DFT results

compound  space group  theory  volume per atom [Å^3/atom]  measured
BaIn2Pt  Cmcm  r²SCAN  27.1  -
kesterite copper zinc germanium sulfide  -  r²SCAN  18.5  -
P4Sb  P2/m  r²SCAN+rVV10  22.1  -
ReB3 (rhenium triboride)  P-6m2  r²SCAN  8.4  -
TlCu4Ni2Se4  C2/m  r²SCAN  18.5  -
Fe5InMnScSn5  Cmmm  r²SCAN  17.4  -
Cs2MnAl(CN)6  Fm-3m  r²SCAN+rVV10  15.8  -
SrCa16Cu31O63F  P1  r²SCAN+U  11.1  -
Cr2GeO5  C2/c  r²SCAN  9.8  -
FeRh3Al4  P4/mmm  r²SCAN  12.9  -
GeSi9  I-4  HSE06  20.4  -
HfN2Sc  P4/mmm  PBEsol  11.2  -
La3SiTe2  C2/c  r²SCAN+rVV10  32.8  -
Ti3N4 (titanium(IV) nitride)  P6_3/m  r²SCAN  11.9  -
F15MoTaTe  P-3  r²SCAN+rVV10  14.5  -
Al3GaO6  R-3  r²SCAN  8.8  -
Al7InMn3SrTe16  P1  HSE06  34.1  -
F2SeSr2  P-3m1  HSE06  22.1  -
Cu3In5S6Sb2  I-43m  r²SCAN  24.3  -
Mo41C38  Imm2  PBEsol  10.4  -
CaMg3Te4  R-3m  r²SCAN  27.8  -
ErTaO4 (erbium tantalate)  C2/c  r²SCAN  11.9  ErTaO4 (P2/c): volume 12.17 Å³/atom (diffraction)
Y2V2O7  Fd-3m  HSE06  11.2  -
Al4F25H7Li20  Cm  r²SCAN  9.4  -